compound	space group	system	method	remark	magnetic moment [μ_B/atom]	expt.
Cs4CuVF8	I4/mcm	-	r²SCAN	-	0.27	-
FePd	Pm-3m	pressure: 1.5 GPa	GGA-PBEsol	not the ground state	1.69	FePd (alloy, Fm-3m) at ambient pressure: saturation moment per atom = 1.685 μB (magnetic induction)
WCrO4	Cmmm	-	LAK	-	0.00	-
NaFeSn2O6	C2/c	+1.6% (001) biaxial strain, out-of-plane dimension fixed	r²SCAN	not the ground state	0.50	-
Fe2Co3Ag3	P4mm	-	GGA-PBE	-	1.29	-
WMn	Cmmm	-	LAK	-	1.14	-
V2Fe7Pb4O17	P1	-	r²SCAN	-	0.20	-
HfRuCoNi	F-43m	-	r²SCAN	-	0.69	-
Pb2CoZnS4	P4/mmm	at 1 GPa	WC	-	0.22	-
EuIn2Al2	Imm2	-	GGA-PBEsol	-	1.40	-
KCo2Hg9	P6/mmm	-2% uniaxial strain along [1-100]	GGA-PBE	-	0.20	-
Fe2IrPd	P4/mmm	-	GGA-PBE	not the ground state	1.48	-
Cu6MnV2F18	P-3m1	-	r²SCAN	-	0.18	-
1T-VTe2	P-3m1	-	GGA-PBE	-	0.23	-
Zr2Fe3Ge	P63/mmc	+1% uniaxial strain along [0001]	GGA-PBE	-	0.69	-
β-FeB	Pnma	-	GGA-PBE	-	0.58	saturation moment per atom = 0.56 μB (FeB type, bulk magnetic measurements)